- NbSSe in P-6m2, -1.5% uniaxial strain along [0001]: PBE+D3(BJ) (remark: doubtful) DOS near E<sub>F</sub> (about ±0.4 eV) 0.694 states/eV per atom
- Ti3TaNb4Ru8 in P4mm: SCAN (remark: doubtful: it includes the strain energy of another functional's geometry) ΔE<sub>f</sub> -0.50 eV/atom
- Ni<sub>7</sub>AuIn<sub>4</sub> in P-6m2, 8 GPa: DFT-PBEsol length of lattice vector a 4.269 angstrom, cell parameter along the c axis 10.35 angstrom, density 10.85 g cm⁻³, ⟨d<sub>NN</sub>⟩ 2.484 angstrom
- CoNiGeSi in P2<sub>1</sub>/m, biaxially strained by -3% in the (001) plane: DFT-PBEsol mean atomic volume 11.9 Å^3/atom
- CsGaMnO4 in Imm2: PBE+U mean atomic volume 19.3 Å^3/atom
- ordered AlP<sub>0.5</sub>As<sub>0.5</sub> in P3m1: GFN1-xTB (tight binding) (remark: without LO-TO splitting) highest phonon wavenumber at q = 0 (without LO–TO splitting) 388 1/cm
- ordered MgTe<sub>0.75</sub>S<sub>0.25</sub> in Cm: AM05 average electron effective mass 0.24 m0
- HgPb<sub>2</sub>Sn in Cm, 3 GPa: PET-OMat-S (machine-learned potential) (remark: doubtful) mean atomic volume 27.7 Å^3/atom
- CoCl<sub>2</sub>, isolated sheet: DFT-r2SCAN ΔE<sub>f</sub> -1.03 eV/atom
- MgS in P63mc, -0.5% uniaxial strain along [1-100]: MACE-MPA-0 (machine-learned potential) mean atomic volume 23.2 Å^3/atom; vs observed: unstrained MgS (Fm-3m): volume = 17.61 Å³/atom (diffraction)
- Sb<sub>2</sub>Se<sub>2</sub>Te, isolated sheet, +1.5% in-plane biaxial strain: rev-vdW-DF2 (remark: doubtful) EA 3.76 eV
- MgZnPI in P3m1: DFT-PBEsol elastic Debye temperature θ<sub>D</sub> 192.4 K
- Co<sub>2</sub>RuSi<sub>6</sub> in P-3m1: DFT-PBEsol (remark: doubtful: it includes the strain energy of another functional's geometry) ΔE<sub>f</sub> -0.45 eV/atom
- ordered Si<sub>0.5</sub>Ge<sub>0.5</sub> in Amm2, biaxially strained by +2.4% in the (100) plane: PBE+SOC mean atomic volume 23.0 Å^3/atom
- BaMnPBi in I4/mmm: revPBE net spin moment 0.00 μB/atom
- Cr<sub>4</sub>GaInC<sub>2</sub> in P-6m2: PET-OMat-S (machine-learned potential) ΔE<sub>f</sub> -0.08 eV/atom
- ordered Ge<sub>0.625</sub>Sn<sub>0.375</sub> in P3m1: PBE+D3 DOS near E<sub>F</sub> (about ±0.2 eV) 0.064 states/eV per atom
- NiFe in Pm-3m: r²SCAN+rVV10 (remark: doubtful: it includes the strain energy of another functional's geometry) relative energy vs. the P-6m2 polymorph 20.88 meV/atom
- In2BPSb2 in C2/m: PET-MAD-S 1.6 (machine-learned potential) (remark: without LO-TO splitting) highest phonon wavenumber at q = 0 (without LO–TO splitting) 1021 1/cm
- InGaAsBi in Cm: DFT-r2SCAN calculated band gap E<sub>g</sub> 0.00 eV
- GeC in P3m1: DFT-PBEsol wavenumber of the lowest-lying optical phonon at the Brillouin zone centre (negative if imaginary) 101.8 1/cm
- MgCu<sub>2</sub>Te<sub>2</sub> in P-4m2: DFT (LDA) ΔE<sub>f</sub> -0.22 eV/atom
- ordered Ti<sub>0.5</sub>Hf<sub>0.5</sub> in Pmm2, under uniaxial strain of +1% in the [100] direction: DFT-PBEsol mean atomic volume 19.2 Å^3/atom
- MnFe<sub>2</sub>Co in Imm2: DFT-r2SCAN DOS near E<sub>F</sub> (about ±0.2 eV) 0.698 states/eV per atom, ⟨v<sub>F</sub>⟩ 3.357 10⁵ m/s, spin polarisation near the Fermi level -40.55 %, maximum site-projected spin moment 3.107 μB